Calculated properties

Co3Ru3W2 [#187], point defect Mo_{W} (site 2 of 2), 1 in 6 by DFT (LDA) → DOS within ~0.4 eV of EF 0.972 states/eV per atom
MgTa4Rh5 [P4/mmm] by SevenNet-l3i5 (machine-learned potential) → volume per atom 16.2 Å^3/atom
diphosphorus trisulfide [#31], two-dimensional (2D) nanosheet, 3 layers by DFT-r2SCAN → E_vac − E_CBM 3.61 eV
(0 1 0)-oriented Ag4SiSe4 surface [#8], 17.6 Å film by vdW-DF-cx → E_vac − E_CBM 5.34 eV
Zr3Co2Cu3 [P-62m] by DFT-r2SCAN → DOS within ~0.2 eV of EF 0.909 states/eV per atom
cesium tetrafluoroantimonate [#5] by HSE03 → calculated Eg^dir 5.459 eV
(10-10)-oriented Ni3CoNb2 surface [#194], 8.2 Å film by DFT-HSE06 (remark: doubtful) → electron work function 4.22 eV
Ti8TaW27 [P3m1] by DFT-r2SCAN → length of lattice vector a 8.975 Å, lattice parameter c 8.190 Å
L12 trinickel silicide by optB86b-vdW → DOS within ~0.4 eV of EF 0.657 states/eV per atom
(1 0 0)-oriented Zn2MoHf2 surface [#65], 5.4 Å film by DFT-HSE06 → electron work function 3.81 eV
InNi4Pd [#216], point defect Al_{In}, 1 in 4 by r2SCAN+SOC → DOS within ~0.4 eV of EF 1.047 states/eV per atom
(1 0 0)-oriented Cd3Mg2Te5 surface [#5], 5.1 Å film by DFT-HSE06 → calculated Eg^dir 2.363 eV; vs observed: Cd0.6Mg0.4Te (alloy, F-43m): band gap = 2.35 eV (film, 5 K)
Zn3Mg2SSe4 [#160] by DFT-r2SCAN → length of lattice vector a 4.036 Å, lattice parameter c 49.81 Å
Mo3NbTa4 [#47], point defect V_{Ta}^0 (next to 6 Mo, 2 Nb and 6 Ta), 32-atom cell, from the pure elements by DFT-HSE06 (remark: doubtful: it includes the strain energy of another functional's geometry) → defect formation energy 4.49 eV
MoN [P3m1], Cr substituting for Mo, 1 in 18 by DFT-HSE06 → DOS within ~0.4 eV of EF 0.425 states/eV per atom, spin polarization ratio near the Fermi energy -0.81 %, net spin magnetisation per cell 3.455 Bohr magnetons, maximum site-projected spin moment 3.120 Bohr magnetons
B20 cobalt monosilicide, point defect Cd_{Si}, 1 in 16 by PBEsol+DMFT → maximum long-time d-shell magnetic moment in the paramagnetic phase 0.152 Bohr magnetons, instantaneous d-shell moment (maximum over sites) 1.304 Bohr magnetons
hcp Y [P63/mmc] by DFT-r2SCAN → length of lattice vector a 3.684 Å, lattice parameter c 5.688 Å; vs observed: a = 3.65, c = 5.73 Å (hcp, 298 K)
Ga2ZnY [#123], point defect Y_{i}^0, 32-atom cell, from the pure elements by PET-OMAD-S (machine-learned potential) → defect formation energy -1.17 eV
Cu21Ir2Ag [#10] by DFT-r2SCAN → enthalpy of formation 0.06 eV atom⁻¹
cubic trihafnium tetranitride [#220], point defect Lu_{Hf}, 1 in 24 by optB86b-vdW (remark: doubtful: it includes the strain energy of another functional's geometry) → ΔE_sub 1.33 eV
PdNb2 [#69], point defect W_{Nb}, 1 in 18 by r2SCAN+SOC → DOS within ~0.4 eV of EF 0.685 states/eV per atom
Bi2Sb2S3 [#166] by r2SCAN+D3(BJ) → length of lattice vector a 4.104 Å, lattice parameter c 39.76 Å
(1 0 0)-oriented Ni3PdCo3 surface [#107], 6.3 Å film by DFT-r2SCAN → magnetic moment 1.21 μ_B/atom
AlB2-type HfB2 [P6/mmm], (10-11) surface, 6.4 Å film by DFT-HSE06 (remark: doubtful: it includes the strain energy of another functional's geometry) → E_surf 3.17 J/m^2
(1 0 0)-oriented Na2FrAsS4 surface [#121], 14.4 Å film by SCAN+rVV10 → E_vac − E_CBM 3.48 eV
(10-11)-oriented Au2Pt surface [#164], 11.6 Å film by TM → electron work function 5.25 eV
Bi3Se3O [P63/m], F substituting for O, 1 in 4 by DFT-PBEsol → ΔE_sub -0.23 eV
MnTiSe4 [#12], two-dimensional (2D) nanosheet, 2 layers by DFT-HSE06 → calculated energy band gap 0.00 eV
HfPo [#194] by DFT-r2SCAN → volume per atom 25.4 Å^3/atom; vs observed: volume = 23.95 Å³/atom (diffraction)
(0 1 0)-oriented RhSr2BaO5 surface [#71], 8.9 Å film by PET-OMat-S (machine-learned potential) → E_surf 1.25 J/m^2
CuY3O [#63], point defect V_{Cu}^0, 30-atom cell by r2SCAN+rVV10 → DOS within ~0.4 eV of EF 0.771 states/eV per atom
MnLiPO5 [#2], point defect Si_{P}, 1 in 4 by DFT-r2SCAN (remark: doubtful) → calculated widest DOS gap near the Fermi level EF 1.293 eV